DFT results

With PBEsol, we obtain for HgZn2SSe2 [Cm] an average volume per atom of 23 A^3/atom.
With r²SCAN+rVV10, we obtain for V2TaNb2C5 [C2/m] an average volume per atom of 10 A^3/atom.
Calculations on Cs2AgPbBrCl5 [I4] with HSE06 yield an average volume per atom of 32 A^3/atom.
Calculations on Nb3IrPt2 [P4/mmm] with PET-OMat-S (machine-learned potential) yield an average volume per atom of 16 A^3/atom.
Calculations on RbKCa2Sb2 [P4mm] with vdW-DF2 yield an average volume per atom of 42 A^3/atom.
Calculations on Cr5Rh [P4/mmm] with CHGNet 0.3.0 (machine-learned potential) yield an average volume per atom of 12 A^3/atom.
Calculations on TaMoRuCoRh4 [Amm2] with HSE06 yield an average volume per atom of 14 A^3/atom.
Calculations on Mo4CoNi3Ge4 [Pm] with PET-OMat-S (machine-learned potential) yield an average volume per atom of 14 A^3/atom.
Calculations on NbSn2S6 [C2/m] with r²SCAN+D3(BJ) yield an average volume per atom of 22 A^3/atom.
With r²SCAN, we obtain for LaAuIn [Pnma] an average volume per atom of 26 A^3/atom. Experiment gives LaAuIn (P-62m) a volume of 24.79 Å³/atom (diffraction).
Calculations on Mg4Ce2PtCu [Pm] with SevenNet-l3i5 (machine-learned potential) yield an average volume per atom of 23 A^3/atom.
With PET-MAD-S 1.6 (machine-learned potential), we obtain for ordered Cd0.5Hg0.5Te [Pnma] an average volume per atom of 41 A^3/atom.
With PBEsol, we obtain for Ti6CuTe2 [P-62m] an average volume per atom of 17 A^3/atom.
With PBEsol, we obtain for MnCoFe6Pt2Ni6 [Cm] an average volume per atom of 12 A^3/atom.
Calculations on cubic BAs [F-43m] with GFN1-xTB (tight binding) yield an average volume per atom of 13 A^3/atom. Experimentally, BAs (F-43m) has a volume of 13.63 Å³/atom (diffraction).
Calculations on Mn4FeNi3Ge4 [Imm2] with r²SCAN (remark: doubtful) yield an average volume per atom of 13 A^3/atom.